Simulation summary

WC gives IrPtNi2GeSi3 (space group Pm) (1:1 superlattice) a density of states within about 0.4 eV of the Fermi level of 0.265 states/eV per atom.
DFT-PBEsol gives Mo2Co3Pt3 (space group P-4m2) a density of states within about 0.4 eV of the Fermi level of 1.257 states/eV per atom, a spin polarisation near the Fermi level of 7.21 % and a largest spin moment on one atom of 0.884 μB.
DFT-PBEsol predicts that ZrAlFe4 (space group Pmma) (2:2 superlattice) has a density of states within about 0.4 eV of the Fermi level of 0.868 states/eV per atom, a spin polarisation near the Fermi level of -4.16 % and a largest spin moment on one atom of 1.735 μB.
DFT-PBEsol gives AgAu (space group P4/mmm) (3 + 3 superlattice) a density of states within about 0.4 eV of the Fermi level of 0.258 states/eV per atom, a Drude plasma energy (mean over directions) of 8.687 eV, a Drude plasma energy (in the basal plane) of 8.829 eV, a Drude plasma energy (along c) of 8.396 eV, a resistivity times mean free path, ρλ (mean over directions) of 8.691 10⁻¹⁶ Ω m² and a resistivity times mean free path, ρλ (in the basal plane) of 8.348 10⁻¹⁶ Ω m². Experiment gives Au0.5Ag0.5 (alloy, Fm-3m) a plasma energy of 9.02 eV (film, Drude term of a Drude plus two-critical-point model).
DFT-r2SCAN gives NbMoS4 (space group Cm) a density of states within about 0.4 eV of the Fermi level of 0.484 states/eV per atom.
DFT (LDA) gives In2NaLiO2 (space group P4/mmm) (1:1 superlattice) (remark: doubtful: the k-mesh, or the interpolation on it, may be too coarse) a density of states within about 0.4 eV of the Fermi level of 0.215 states/eV per atom.
DFT-r2SCAN gives Al6SnAu (space group P4/nmm) (2:2 superlattice) (remark: doubtful: the k-mesh, or the interpolation on it, may be too coarse) a density of states within about 0.4 eV of the Fermi level of 0.396 states/eV per atom.
DFT (LDA) predicts that HfScV2Al4Sb4 (space group C222) (2:2 superlattice) has a density of states within about 0.4 eV of the Fermi level of 0.528 states/eV per atom.
DFT-PBE predicts that Fe4Co2AgAu (space group Pmmm) (2 + 2 superlattice) has a density of states within about 0.4 eV of the Fermi level of 0.821 states/eV per atom, a spin polarisation near the Fermi level of -57.81 % and a largest spin moment on one atom of 2.707 μB.
DFT (LDA) predicts that FeCoPd2B4 (space group Pm) has a density of states within about 0.4 eV of the Fermi level of 0.327 states/eV per atom.
DFT-r2SCAN gives Ti4AlInN2 (space group P-3m1) (2:2 superlattice) a density of states within about 0.4 eV of the Fermi level of 0.451 states/eV per atom.
r2SCAN+rVV10 gives HfZrTi2Nb2N6 (space group P3m1) (1 + 1 superlattice) a density of states within about 0.4 eV of the Fermi level of 0.394 states/eV per atom.
DFT (LDA) predicts that BAlSb2 (space group P3m1) has a density of states within about 0.4 eV of the Fermi level of 0.103 states/eV per atom.
r2SCAN+SOC gives La3Lu (space group Imm2) a density of states within about 0.4 eV of the Fermi level of 1.531 states/eV per atom.
r2SCAN+rVV10 gives Ru2Co3Ni3 (space group P-4m2) a density of states within about 0.4 eV of the Fermi level of 0.793 states/eV per atom, a spin polarisation near the Fermi level of -29.64 % and a largest spin moment on one atom of 1.991 μB.
DFT-PBE predicts that CoNiCu2 (space group P2/c) (2:2 superlattice) has a density of states within about 0.4 eV of the Fermi level of 0.857 states/eV per atom, a spin polarisation near the Fermi level of -54.69 % and a largest spin moment on one atom of 1.653 μB.
DFT-PBE gives Sc2ZrAs2Se2 (space group Pmmm) a density of states within about 0.4 eV of the Fermi level of 0.385 states/eV per atom.
vdW-DF-C09 predicts that Pt6SbAs (space group I4mm) (1:1 superlattice) has a density of states within about 0.4 eV of the Fermi level of 0.470 states/eV per atom.
DFT-PBEsol gives Ti2NbVCr2N6 (space group P-3m1) (2:2 superlattice) a density of states within about 0.4 eV of the Fermi level of 0.561 states/eV per atom, a spin polarisation near the Fermi level of 13.93 % and a largest spin moment on one atom of 2.191 μB.
RPBE gives FeW (space group Pm-3m) (1 + 1 superlattice) a density of states within about 0.4 eV of the Fermi level of 0.918 states/eV per atom, a spin polarisation near the Fermi level of 44.62 % and a largest spin moment on one atom of 1.760 μB.
DFT-PBE gives Hf2PdZn (space group P4/mmm) a density of states within about 0.4 eV of the Fermi level of 0.766 states/eV per atom.
DFT-PBE predicts that PtRuNi2Si2Ge2 (space group Pm) (1:1 superlattice) has a density of states within about 0.4 eV of the Fermi level of 0.363 states/eV per atom.
PW91 predicts that TaNb5C3N3 (space group P31m) (1:1 superlattice) has a density of states within about 0.4 eV of the Fermi level of 0.406 states/eV per atom.
DFT-PBEsol predicts that Hf3ZrSiCN2 (space group P1) (2:2 superlattice) has a density of states within about 0.4 eV of the Fermi level of 0.311 states/eV per atom.
MS2 gives HfTiGe2 (space group Amm2) a density of states within about 0.4 eV of the Fermi level of 0.490 states/eV per atom.
rSCAN gives CdMnO2 (space group P3m1) (remark: not the ground state) a density of states within about 0.4 eV of the Fermi level of 0.120 states/eV per atom, a spin polarisation near the Fermi level of 61.37 % and a largest spin moment on one atom of 4.353 μB.
DFT (LDA) gives ZrSnSe2S2 (space group Cm) (1 + 1 superlattice) a density of states within about 0.4 eV of the Fermi level of 0.204 states/eV per atom.
WC gives bcc Fe (space group Im-3m) a density of states within about 0.4 eV of the Fermi level of 0.908 states/eV per atom, a spin polarisation near the Fermi level of 36.26 % and a largest spin moment on one atom of 2.188 μB. In experiments on it, the ordered moment is 2.2 μB (for Fe, by neutron scattering).
vdW-DF-cx gives Mg3Sb2As2P2 (space group Cmm2) (1:1 superlattice) a density of states within about 0.4 eV of the Fermi level of 0.251 states/eV per atom.
DFT-PBEsol predicts that La2BiO2 (space group I4/mmm) (remark: doubtful) has a density of states within about 0.4 eV of the Fermi level of 0.160 states/eV per atom.
DFT-r2SCAN predicts that Au2CuIn (space group Pmmm) has a density of states within about 0.4 eV of the Fermi level of 0.275 states/eV per atom.
DFT-PBE gives Co2PtCu (space group P2/m) a density of states within about 0.4 eV of the Fermi level of 1.168 states/eV per atom, a spin polarisation near the Fermi level of -65.47 % and a largest spin moment on one atom of 1.831 μB.